PBE run on LaYAl2O6 (R32), neutral point defect Y_La, 40-site supercell finished: computed maximum gap around the Fermi energy = 4.661 eV, computed occupied-unoccupied gap = 4.661 eV
r2SCAN+rVV10 run on ZnAlGaSe4 (I-4) finished: computed maximum gap around the Fermi energy = 2.562 eV, computed occupied-unoccupied gap = 2.562 eV
r2SCAN run on rock salt yttrium(III) nitride (Fm-3m), point defect Ti_Y, sublattice concentration 1/16 finished: computed maximum gap around the Fermi energy = 0.699 eV, computed occupied-unoccupied gap = 0.000 eV; vs lab value: undoped YN (Fm-3m): band gap = 1.5 eV
PBEsol+D3 run on Ge2SiN4 (Imma) finished: computed maximum gap around the Fermi energy = 2.255 eV, computed occupied-unoccupied gap = 2.255 eV
PBEsol+D3 run on tetragonal germanium(IV) oxide, point defect N_O, sublattice concentration 1/16 finished: computed maximum gap around the Fermi energy = 0.595 eV, computed occupied-unoccupied gap = 0.595 eV; vs lab value: undoped GeO2 (rutile, P42/mnm): band gap = 4.68 eV (10 K, optical absorption)
HSE06@PBE run on θ-Al2O3 (C2/m), F substituting for O (site 2 of 3), 5.56% F finished: computed maximum gap around the Fermi energy = 3.999 eV, computed occupied-unoccupied gap = 1.585 eV, net spin magnetisation per cell = 1 μB, maximum local spin moment = 0.120 μB; vs lab value: undoped Al2O3 (θ, C2/m): band gap = 7.4 eV
LAK run on Cd3S2Se (P31m) finished: computed maximum gap around the Fermi energy = 1.772 eV, computed occupied-unoccupied gap = 1.772 eV
HSE06 run on Ge2N2O (Cmc21), H substituting for O, 25% H finished: computed maximum gap around the Fermi energy = 1.882 eV, computed occupied-unoccupied gap = 0.918 eV, net spin magnetisation per cell = 1 μB, maximum local spin moment = 0.206 μB